cubic ZnLiSb; DFT (r2SCAN); largest effective mass of either carrier type along any direction 0.23 mₑ
TlNaRb2I6 in Fm-3m; r2SCAN+rVV10; density 4.44 g/cm^3; decomposition energy ΔE_d (compound minus competing phases) 96 meV/atom; atomization energy per atom 2.43 eV per atom
Zn2SbN3 in Imm2; DFT (r2SCAN); magnetic moment per atom 0.00 μ_B/atom
SrRbSb in P4/nmm; r2SCAN+rVV10; density 3.63 g/cm^3; decomposition energy ΔE_d (compound minus competing phases) 29 meV/atom; atomization energy per atom 2.81 eV per atom
CdScCsPo3 in Cmcm; hybrid DFT (HSE06); calculated bandgap energy 1.43 eV
colquiriite-type GaSrLiF6; r2SCAN+rVV10; mean atomic volume 13.0 A^3/atom
InBaNaAs2 in C2/m; hybrid DFT (HSE06); magnetic moment per atom 0.00 μ_B/atom
VRbCl3F3 in R3m; r2SCAN+rVV10; mean atomic volume 22.1 A^3/atom
PbGa2InSr in I-4m2; DFT (r2SCAN); maximum phonon frequency ω_max at the Gamma point (no NAC) 225 cm^-1; wavenumber of the softest optical phonon 53 cm^-1; vibrational frequency of strontium moving in phase with its own copies 68 cm^-1
BaS2 in C2/c; DFT (r2SCAN); calculated bandgap energy 1.96 eV [observed: BaS2 (C2/c): band gap 2.7 eV (film, 295 K, optical transmission)]
RhCuBa2N2 in C2/c; DFT (r2SCAN); magnetic moment per atom 0.00 μ_B/atom
Pt2AgH in P3m1; DFT (r2SCAN); density 16.10 g/cm^3; decomposition energy ΔE_d (compound minus competing phases) 62 meV/atom; atomization energy per atom 4.12 eV per atom; DOS at the Fermi level 0.34 per eV per atom
alpha-AlNaO2; hybrid DFT (HSE06); heat of formation -2.63 eV per atom [observed: AlNaO2 (Pna21): formation enthalpy -273 kcal/mol (298 K)]
Bi2Sr4Te3I2 in R-3m; optB86b-vdW; calculated bandgap energy 0.16 eV
Al2GaLi in P4/mmm; DFT (r2SCAN); magnetic moment per atom 0.00 μ_B/atom
PtTe2Br6 in P-1; rev-vdW-DF2; density 5.22 g/cm^3; decomposition energy ΔE_d (compound minus competing phases) 62 meV/atom